DFT results

crystal & space group & case & observed & theory & V/N [Å³ per atom] \\
\hline
Li8VO6 & R-3 & +0.75% biaxial strain in the (0001) plane & - & DFT-PBEsol & 8.1 \\
MgZnAl₄O₈ & F4̄3m, no. 216 & +3.6% equibiaxial strain in (001) & - & DFT-PBE & 10.0 \\
Pt₆SiGe₂ & P6̄, no. 174 & - & - & DFT-PBE & 15.6 \\
ZnB₂ZrO₆ & R3̄, no. 148 & - & - & DFT-PBE & 10.3 \\
Ga₃AlPAs₃ & Cm, no. 8 & +0.8% equibiaxial strain in (010) & - & DFT-PBEsol & 22.3 \\
WMoAsP & Pmm2, no. 25 & uniaxial strain ε = +3% along [010] & - & DFT-PBE & 15.6 \\
Mn₂SeSO₈ & Amm2, no. 38 & ferromagnetic & - & DFT-PBEsol & 12.6 \\
rock-salt InSb & - & - & InSb (F-43m): volume 34.12 Å³/atom (diffraction) & revPBE+D3(BJ) & 27.5 \\
GeSi₂O₆ & C2, no. 5 & - & - & DFT-r2SCAN & 12.9 \\
In2PSb & R3m & +1.6% biaxial strain in the (11-20) plane & - & DFT-PBEsol & 30.5 \\
diamond cubic Sn & - & - & volume 34.19 Å³/atom (diffraction) & GFN1-xTB (tight binding) & 34.4 \\
TiO₂ & P6₂22, no. 180 & +1% equibiaxial strain in (101̄0) & unstrained TiO2 (P42/mnm): volume 10.41 Å³/atom (diffraction) & DFT-PBE & 20.3 \\
LiAlO2 & P41212 & - & volume 10.52 Å³/atom (diffraction) & rigid-ion Morse (force field) & 10.0 \\
B₃PAs₂ & Imm2, no. 44 & +1.6% equibiaxial strain in (100) & - & rev-vdW-DF2 & 13.6 \\
Sr₂NbWO₆ & P4/m, no. 83 & - & - & DFT (LDA) & 12.3 \\
ordered Ta₁.₅Nb₀.₅S₅ & Cm, no. 8 & - & - & DFT-PBEsol & 23.9 \\
CaSrSn₂O₆ & P4/mmm, no. 123 & - & - & DFT-PBEsol & 13.2 \\
ScInN2 & P-3m1 & - & - & DFT-PBE & 12.2 \\
calcite (CaCO₃) & - & external pressure of 4 GPa & CaCO3 (R-3c) at ambient pressure: volume 12.27 Å³/atom (diffraction) & DFT-PBEsol & 11.6 \\
CrNiSe₂ & P3̄m1, no. 164 & uniaxial strain ε = -0.8% along [11̄00] & - & PET-OMat-S (machine-learned potential) & 16.7 \\
wurtzite CdSe & - & wurtzite starting geometry & volume 28.05 Å³/atom (diffraction) & DFT-PBE & 29.6 \\
Cs₂YAuCl₆ & Fm3̄m, no. 225 & - & - & DFT-PBE & 31.8 \\
MoSSe & P-6m2 & - & - & SevenNet-l3i5+D3(BJ) (machine-learned potential) & 18.5 \\
AuBe & Pm3̄m, no. 221 & - & AuBe (P213): volume 12.71 Å³/atom (diffraction) & TPSS & 12.8 \\